First-principles data

Q: What does DFT (PBEsol) give for trigonal Zn<sub>2</sub>STe in P3m1, No. 156?
A: The elastic constant C33 is 115.6 GPa, the elastic constant C44 is 22.59 GPa, the Poisson's ratio (Hill average) is 0.305, the longitudinal speed of sound in a polycrystal is 4.336 km/s, the transverse speed of sound in a polycrystal is 2.295 km/s and the elastic Debye temperature is 266.8 K.

Task: estimate the HSEsol result for a nanosheet of HfZrSeS<sub>3</sub>O<sub>2</sub> (-1% in-plane biaxial strain) (remark: doubtful).
Answer: ionization potential 5.77 eV

Q: What does PET-OMAD-S (machine-learned potential) give for monoclinic Hf<sub>3</sub>WTi<sub>2</sub>N<sub>6</sub> in C2/m, No. 12?
A: The bulk modulus is 282 GPa.

Task: estimate the MACE-MPA-0 (machine-learned potential) result for La2ScTiO6 in P4/mmm.
Answer: lowest optical phonon at the zone centre (negative if imaginary) -113.9 cm⁻¹

Q: What does SevenNet-l3i5 (machine-learned potential) give for rhombohedral Li<sub>2</sub>TaNbS<sub>6</sub> in R3, No. 146?
A: The formation energy is -0.94 eV/atom.

Q: What does DFT (PBEsol) give for rhombohedral Li<sub>8</sub>VO<sub>6</sub> in R-3, No. 148?
A: The largest spin moment on one atom is 0.958 μB.

Experimentally, Al2O3 (C2/m) has a volume of 9.37 Å³/atom (diffraction).
Q: What does rigid-ion Morse (force field) give for theta-aluminum oxide?
A: The volume is 8.9 Å³/atom.

Task: estimate the DFT (PBE) result for a nanosheet of GeSb<sub>2</sub>SeTe<sub>3</sub> (-0.5% in-plane biaxial strain) (remark: doubtful).
Answer: electron affinity 4.07 eV

Q: What does DFT (PBEsol) give for a nanosheet of HgBiSeS<sub>2</sub>?
A: The calculated smallest direct gap is 0.958 eV.

Task: estimate the DFT (PBEsol) result for tetragonal K<sub>2</sub>Na<sub>3</sub>F<sub>5</sub> in I4/mmm, No. 139 (remark: doubtful).
Answer: hole mass (harmonic mean over directions) 4.039 m_e

Q: What does PET-OMAD-S (machine-learned potential) give for TaMoGeSi3 in Amm2 (+0.75% biaxial strain in the (001) plane)?
A: The volume is 14.4 Å³/atom.

Q: What does MACE-MPA-0 (machine-learned potential) give for hexagonal Be<sub>2</sub>TaVC<sub>2</sub> in P-6m2, No. 187?
A: The bulk modulus is 301 GPa.

Task: estimate the DFT (PBE) result for antiperovskite Co<sub>3</sub>SnC in Pm-3m, No. 221 (-2.4% equibiaxial strain in (001)).
Answer: density 9.268 g/cm³, mean distance to the nearest neighbour 2.047 Å, shortest distance from Co to its first shell of neighbours 1.875 Å, longest distance from Co to its first shell of neighbours 1.959 Å and strain normal to the (001) plane 1.948 %

In the lab, BiSe (Fm-3m) shows a = 5.99 Å (halite, 298 K). In the lab, BiSe (hexagonal, P-3m1) shows a density of 8.4 g/cm³.
Task: estimate the PBE+D3(BJ) result for rock-salt bismuth monoselenide.
Answer: density 8.522 g/cm³, mean distance to the nearest neighbour 3.038 Å, lattice constant a 6.077 Å and shortest distance from Bi to another atom 3.038 Å

Q: What does r2SCAN meta-GGA give for orthorhombic HfTa<sub>7</sub>N<sub>8</sub> in Cmmm, No. 65?
A: The density of states within about 0.4 eV of the Fermi level is 0.364 states/eV per atom.

Q: What does r2SCAN+rVV10 give for SnReSe2Te2 in Pm?
A: The formation energy is -0.10 eV/atom.

Task: estimate the MACE-MPA-0 (machine-learned potential) result for Ti3TaCo12 in R-3m (+2.4% biaxial strain in the (0001) plane, other dimensions held).
Answer: energy relative to the unstrained cell 19.52 meV/atom and mean in-plane stress, positive in tension 10.44 GPa

Q: What does EAM (force field) give for MoSi2-type TaNi<sub>2</sub> (at p = 5 GPa) (remark: doubtful: it relaxed to a cell whose proportions differ from the given one's by over 8%; without LO-TO splitting)?
A: The highest zone-center phonon is 262 cm-1.

Task: estimate the r2SCAN meta-GGA result for trigonal Be<sub>2</sub>YNbSi<sub>2</sub> in P-3m1, No. 164 (remark: doubtful: it includes the strain energy of another functional's geometry).
Answer: formation energy -0.58 eV/atom

Q: What does DFT (PBE) give for Ta3Nb3As2P4 in Cm (-3% biaxial strain in the (001) plane, other dimensions held)?
A: The calculated band gap is 0.00 eV.

Task: estimate the LDA+U result for tetragonal Rb<sub>3</sub>CrBr<sub>6</sub> in I4/mmm, No. 139.
Answer: magnetic moment 0.30 μB/atom

Task: estimate the WC result for tetragonal HZO in I4<sub>1</sub>/a, No. 88 (remark: doubtful: it includes the strain energy of another functional's geometry).
Answer: energy relative to the Pc structure 35.49 meV/atom

As measured, GeO2 (P3221) has a band gap of 6.6 eV (hexagonal, quartz type).
Q: What does DFT (PBE) give for quartz-type germania?
A: The calculated band gap is 3.45 eV.

Task: estimate the DFT (PBEsol) result for hexagonal LiZn<sub>3</sub>B in P6/mmm, No. 191 (at p = 9 GPa) (remark: doubtful).
Answer: density of states within about 0.2 eV of the Fermi level 0.228 states/eV per atom